First-principles data

Q: What does CHGNet 0.3.0 (machine-learned potential) give for delafossite PdCoO2 in R-3m (remark: without LO-TO splitting)?
A: The highest phonon wavenumber at q = 0 (without LO–TO splitting) is 470 cm⁻¹.
In the lab, it shows a highest zone-centre phonon of 730 cm⁻¹ (delafossite, single crystal).

Q: What does r2SCAN0 give for ordered PbS0.25Te0.75 in C2/m, No. 12 (-1.5% uniaxial strain along [010])?
A: The calculated minimum direct band gap is 1.899 eV.